DFT results

According to HSE06, ordered Cs0.25Rb0.5K0.25H (Cmmm, No. 65) has a bulk modulus B of 12 GPa. According to HSE06, AuPdRb2F6 (Fm-3m, No. 225) has a formation energy from the elements of -1.76 eV atom⁻¹. Measurements on unstrained Nb3Ge (A15, Pm-3n) find a band gap of 0 eV (a metal, no gap). According to HISS+SOC, A15 niobium-germanium (+1.5% [001] uniaxial strain) has a calculated band gap of 0.00 eV. According to PET-MAD-S 1.6+D3(BJ) (machine-learned potential), La2SeF2Cl2 (R-3m) has a cell volume per atom of 22.2 Å3/atom. In the lab, LaAsTe (Pnma) shows a volume of 28.05 Å³/atom (153 K, diffraction). According to r2SCAN, LaAsTe (P4/nmm, No. 129) has a cell volume per atom of 28.6 Å3/atom. At the r2SCAN level, ReHf2S3Te3 (P3m1, No. 156) shows a D(E) averaged from about 0.2 eV below to about 0.2 eV above EF of 0.384 states/eV per atom. At the r2SCAN+D3(BJ) level, GaBNAs (P-6m2, No. 187) (under biaxial strain of -1% in the (0001) plane) shows an out-of-plane strain ε⊥ for the (0001) orientation of 0.200 %. According to SevenNet-l3i5 (machine-learned potential), GaCo2Sc3 (P4/mmm, No. 123) has a formation energy from the elements of -0.48 eV atom⁻¹. At the HSEsol level, FeLaC (P4/nmm, No. 129) shows a cell volume per atom of 16.8 Å3/atom. According to PBEsol, Ga3AuLa (I4mm, No. 107) (with the lattice vectors of LaNiGa3) has a phonon-induced electrical resistivity parallel to the basal plane at 300 K of 15.40 μΩ·cm, a phonon-limited electrical resistivity ρc at 300 K of 16.78 μΩ·cm, an electron-phonon coupling strength λ of 0.275 and an electronic mean free path at T = 300 K of 13.80 nm. At the N12 level, CuSc6P2 (P-62m, No. 189) (remark: doubtful) shows a cell volume per atom of 18.0 Å3/atom. At the PBEsol level, GaAlPSb (Pmm2) (remark: without LO-TO splitting) shows a highest-frequency Γ mode without LO–TO splitting of 395 cm⁻¹. According to MEAM (force field), Cu3Au-type Ni3Mn (+2% [001] uniaxial strain) (remark: without LO-TO splitting) has a highest-frequency Γ mode without LO–TO splitting of 318 cm⁻¹. According to PET-MAD-S 1.6 (machine-learned potential), Be4NaAs3 (R-3m, No. 166) has a formation energy from the elements of -0.30 eV atom⁻¹. At the r2SCAN level, TaScC2 (R-3m, No. 166) shows a theoretical density of 8.871 g/cc, a mean nearest-neighbour (NN) spacing of 2.246 angstrom, a lattice parameter a of 3.193 angstrom, a length of lattice vector c of 15.90 angstrom and a mean distance between the scandium site and the 6 closest atoms of 2.321 angstrom. At the r2SCAN level, PdPt3 (Cmmm, No. 65) (with the lattice vectors of Pt3Cu) shows a mean nearest-neighbour (NN) spacing of 2.723 angstrom and a mean distance between the palladium site and the 12 closest atoms of 2.735 angstrom.